{"formula": "In3Al2P4Sb", "sg": "R3m", "case": "(11-20) facet, 8.3 Å slab", "xc": "DFT (LDA)", "ionization energy [eV]": 5.32}
{"formula": "Ag5Cu3", "sg": "C2/m", "xc": "hybrid DFT (HSE06)", "calculated band gap [eV]": 0.00}
{"formula": "NiCu5Al6", "sg": "Cmmm", "xc": "DFT (r2SCAN)", "lattice constant a [Å]": 4.124, "lattice constant b [Å]": 12.38, "lattice constant c [Å]": 5.953}
{"formula": "LaHfAu2Ga2", "sg": "P-6m2", "case": "(11-20) facet, 4.4 Å slab", "xc": "SG4", "remark": "doubtful: it includes the strain energy of another functional's geometry", "surface energy [J/m2]": 1.49}
{"formula": "Zr4AuGa", "sg": "P4/mcc", "case": "(101) surface, 4.2 Å film", "xc": "DFT (r2SCAN)", "density of states within about 0.2 eV of the Fermi level [states/eV per atom]": 1.187}
{"formula": "RhCu2In", "sg": "I-4m2", "case": "(100) facet, 3.9 Å slab", "xc": "GAM", "calculated band gap [eV]": 0.00}
{"formula": "Al4Zr2C5", "sg": "R-3m", "case": "silver incorporated on the zirconium sublattice (Ag_{Zr}), on 1 of 6 sublattice sites", "xc": "hybrid DFT (HSE06)", "density of states within about 0.4 eV of the Fermi level [states/eV per atom]": 0.211}
{"formula": "NH4At", "sg": "P-43m", "xc": "PET-MAD-S 1.6 (machine-learned potential)", "formation energy [eV/atom]": -0.52}
{"formula": "HgGa2Se2Te2", "sg": "C2", "xc": "hybrid DFT (HSE06)", "calculated band gap [eV]": 1.47}
{"formula": "Ga2Te5", "sg": "I4/m", "case": "vanadium incorporated on the tellurium sublattice (3-fold site), on 1 of 20 sublattice sites", "xc": "DFT-PBEsol", "remark": "doubtful: the moment doesn't fit the electron count, so bands are partly filled on this k-mesh", "calculated gap between filled and empty levels [eV]": 0.000}
{"formula": "14H-PbI2", "sg": "P3m1", "case": "sheet, N = 4 layers", "xc": "TASK", "calculated smallest direct gap [eV]": 3.706, "experiment": "PbI2 (R-3m): band gap 2.8 eV (film, 2 layers, scanning tunnelling spectroscopy)"}
{"formula": "Sr2Ag4Zn3In", "sg": "P-4m2", "case": "neutral zinc on the silver site (Zn_{Ag}) (site 2 of 3), 30-atom supercell, referenced to the pure elements", "xc": "r2SCAN+SOC", "remark": "doubtful: it includes the strain energy of another functional's geometry", "formation energy [eV]": 0.03}
{"formula": "ZrAg2In", "sg": "P4mm", "case": "(110) facet, 9.0 Å slab", "xc": "DFT (LDA)", "remark": "doubtful: it includes the strain energy of another functional's geometry", "surface energy [J/m2]": 1.47}
{"formula": "Ta2Sn", "sg": "I4/mmm", "case": "(100) facet, 8.8 Å slab", "xc": "hybrid DFT (HSE06)", "work function [eV]": 4.00}
{"formula": "Pt7Cu", "sg": "Fm-3m", "xc": "PBEsol+SOC", "density of states within about 0.4 eV of the Fermi level [states/eV per atom]": 1.106}
{"formula": "CaMg4Pd2", "sg": "P42/mnm", "case": "(001) facet, 8.8 Å slab", "xc": "DFT (r2SCAN)", "work function [eV]": 3.67}
{"formula": "NiAs-type BaO", "sg": "P63/mmc", "case": "(10-10) surface, 16.2 Å film", "xc": "DFT (LDA)", "electron affinity [eV]": 1.04, "experiment": "BaO (Fm-3m): electron affinity 1 eV"}
{"formula": "Cd3Zn2Se2Te3", "sg": "Imm2", "case": "(100) facet, 4.3 Å slab", "xc": "hybrid DFT (HSE06)", "calculated smallest direct gap [eV]": 2.497}
{"formula": "Pt2Cu2Al", "sg": "R-3m", "case": "gold incorporated on the platinum sublattice (Au_{Pt}), on 1 of 14 sublattice sites", "xc": "MACE-MPA-0 (machine-learned potential)", "substitution energy [eV]": 0.34}
{"formula": "ScCo4Al8", "sg": "Immm", "case": "Hg substituting for Al (next to 5 Al, 4 Co and 1 Sc), 1 in 16", "xc": "DFT (r2SCAN)", "lattice constant a [Å]": 5.053, "lattice constant b [Å]": 8.386, "lattice constant c [Å]": 8.462, "mean distance from the doped site to its 10 nearest neighbours [Å]": 2.728, "change in volume per atom [%]": 1.624}
{"formula": "HfGeO4", "sg": "I41/a", "case": "(101) facet, 8.8 Å slab", "xc": "DFT-PBEsol", "electron affinity [eV]": 2.93}
{"formula": "In2GaP2As", "sg": "P-3m1", "case": "neutral P vacancy, 24-atom cell, from the pure elements", "xc": "DFT-PBEsol", "formation energy [eV]": 0.21}
{"formula": "Sb2Ga2O4SeS", "sg": "I4mm", "xc": "hybrid DFT (HSE06)", "remark": "doubtful: the cell and its end members may not have kept one structure", "energy of mixing from SbGaO2S and SbGaO2Se in the P4mm structure [meV/atom]": 4.907}
{"formula": "Cd4PbSn3S8", "sg": "Pmm2", "xc": "DFT (r2SCAN)", "calculated band gap [eV]": 0.28}